First-principles data

Task: estimate the DFT (PBEsol) result for cubic FeCl₃ in Pm3̄m (at 2 GPa).
Answer: magnetization M 0.0 Bohr magnetons per atom

Q: What does DFT (PBE) give for 6H-ZnS in P63mc (-1.5% biaxial strain in the (0001) plane)?
A: The electron effective mass m* is 0.17 m0.
In experiments on unstrained ZnS (phase not stated), the electron mass is 0.28 m_e (at Γ).

Q: What does DFT (PBE) give for orthorhombic Pt₂AgCu₅ in Cmmm (remark: doubtful: it includes the strain energy of another functional's geometry)?
A: The formation energy is -0.1 eV per atom.

Task: estimate the GW (G0W0@PBE) result for Sc2GaN3 in P-3m1 (+1% biaxial strain in the (0001) plane).
Answer: calculated band gap 1.7 eV

Task: estimate the rev-vdW-DF2 result for trigonal NbWSSe₃ in P3m1.
Answer: calculated band gap 0.0 eV

Task: estimate the MACE-MPA-0+D3(BJ) (machine-learned potential) result for ZnScAlSe4 in R3m (at 4 GPa).
Answer: V/N 22 Å³/atom

Q: What does vdW-DF-C09 give for FeCoO2 in P3m1 (-0.75% uniaxial strain along [0001])?
A: The magnetization M is 1.7 Bohr magnetons per atom.

Q: What does r²SCAN+D3(BJ) give for HfZrTi2Se8 in P3m1 (+2% biaxial strain in the (0001) plane)?
A: The V/N is 24 Å³/atom.

Task: estimate the DFT (r2SCAN) result for L10 AgAu in P4/mmm.
Answer: V/N 17 Å³/atom

Task: estimate the DFT (r2SCAN) result for LiScNiF6 in P321.
Answer: calculated lowest unoccupied minus highest occupied band energy on the Brillouin-zone sampling grid (can exceed the band gap, 0 if smaller than 0.1 eV) 3.42 eV

Q: What does DFT (PBEsol) give for B2 NiMn in Pm3̄m (at 10 GPa) (remark: without LO-TO splitting)?
A: The highest phonon wavenumber at q = 0 (without LO–TO splitting) is 284 cm-1.

Task: estimate the r²SCAN+rVV10 result for trigonal ordered HfS₁.₆Se₀.₄ in P3̄m1 (remark: doubtful: it includes the strain energy of another functional's geometry).
Answer: formation energy -1.8 eV per atom

Task: estimate the vdW-DF-cx result for rhombohedral IrAl₃ in R3̄m (uniaxial strain ε = -2.4% along [11̄00]) (remark: doubtful).
Answer: mean carrier speed at the Fermi energy 6.435 10⁵ m/s

Q: What does DFT (PBEsol) give for monoclinic Pb₂SiSe₄ in P2₁/c (+1.5% (001) biaxial strain)?
A: The unit cell dimension a is 8.587 Å, the cell length b is 7.243 Å, the unit-cell parameter c is 13.44 Å, the calculated density is 6.352 g/cm³, the ⟨dNN⟩ is 2.467 Å and the distance from selenium to the closest atom in its first coordination shell is 2.283 Å.
Experiment gives Pb2SiSe4 (P21/c) a = 8.567, b = 7.074, c = 13.616 Å (diffraction, on the paper's own axes).

Task: estimate the DFT (PBEsol) result for orthorhombic MnFeNi₆ in Cmmm (under biaxial strain of +3% in the (001) plane, other dimensions fixed).
Answer: calculated band gap 0.0 eV

Q: What does DFT (PBE) give for tetragonal Pb₂MgMoO₆ in I4/m (remark: doubtful)?
A: The directionally averaged hole effective mass (harmonic mean) is 0.752 m0.